According to r²SCAN+rVV10, BaGa2SiS6 (P1) has a formation enthalpy of -1.24 eV atom⁻¹.
According to r²SCAN+D4, WO3 (P212121) has a formation enthalpy of -2.34 eV atom⁻¹. In experiments on WO3 (P21/c), the formation enthalpy is -2.184 eV/atom.
At the r²SCAN+U level, CdMn2Cl6 (Pnnm) shows a formation enthalpy of -1.53 eV atom⁻¹.
According to HSE06+D3, CuSbSeBr2 (Pnma) has a formation enthalpy of -0.43 eV atom⁻¹.